Computed values

According to PBE+D4, ordered Rb₁.₅K₁.₅AgO (P4mm, tetragonal) (remark: without LO-TO splitting) has a highest-frequency Γ mode without LO–TO splitting of 278 cm⁻¹.
According to MACE-MPA-0+D3(BJ) (machine-learned potential), HfSn3S8 (C2/m) (remark: without LO-TO splitting) has a highest-frequency Γ mode without LO–TO splitting of 333 cm⁻¹.
At the SevenNet-l3i5+D3(BJ) (machine-learned potential) level, t-tellurium (+3.6% strain along the [0001] axis, no transverse cell relaxation) (remark: doubtful: it relaxed to a cell whose proportions differ from the given one's by over 8%) shows a lowest zone-center optical phonon frequency (negative if imaginary) of 14.14 cm⁻¹.
According to DFT (LDA), phosphorus (Cmce, orthorhombic) (P = 1 GPa) has an average volume per atom of 16.8 Å³/atom. Measurements on P (Cmce) at ambient pressure find a volume of 19.03 Å³/atom (293 K, diffraction).
At the SevenNet-l3i5 (machine-learned potential) level, Zn2GaAl3O8 (Cm) shows a polycrystalline shear modulus in the Voigt-Reuss-Hill approximation of 61.37 GPa and a polycrystalline Young's modulus (Hill) of 165.7 GPa.
At the PBE+U level, Cr₂Ti₂O₇ (C2/m, monoclinic) shows a largest atomic spin magnetic moment of 2.770 μB.
At the DFT-PBEsol level, ordered Ta₀.₇₅Nb₀.₂₅N (C2, monoclinic) shows a calculated min. direct gap of 0.722 eV.
According to DFT (LDA), a sheet of boron nitride (uniaxial strain of -2.4% parallel to the shortest primitive vector) has an E_strain of 14.84 meV/atom and a 2D uniaxial stress σ (positive in tension) of -7.179 N/m.
At the PBE+U level, Na₄Cu₂CrO₆ (Cm, monoclinic) shows a formation energy of -1.50 eV/atom.
At the DFT-PBEsol level, PtPdF₈ (C2, monoclinic) (+0.5% [100] uniaxial strain) (remark: doubtful) shows a directionally averaged hole effective mass (harmonic mean) of 3.316 m_e.
At the DFT-r2SCAN level, beta-HgS (F-43m) shows a formation energy of -0.19 eV/atom. Experimentally, it has a formation enthalpy of -53.6 kJ/mol, or -0.278 eV/atom (metacinnabar, 298.15 K).
According to DFT-PBE, MnFePtNi₅ (Imma, orthorhombic) has a net spin moment of 1.24 μB per atom.
At the DFT-PBEsol level, IrBi₂ (P2₁/c, monoclinic) shows a mean bond length between the Ir site and its 6 nearest neighbours of 2.731 Å.
At the DFT-PBE level, BAl₆PAs₆ (Imm2, orthorhombic) shows a formation energy of -0.35 eV/atom.
According to DFT-PBE, PtAgCu2 (P4/mmm) has a lowest zone-center optical phonon frequency (negative if imaginary) of 31.16 cm⁻¹.
At the PET-OMAD-S (machine-learned potential) level, alpha-TeO2 (P41212) (-2.4% uniaxial strain along [110]) shows an average volume per atom of 14.2 Å³/atom. Measurements on unstrained TeO2 (P41212) find a volume of 14.66 Å³/atom (diffraction).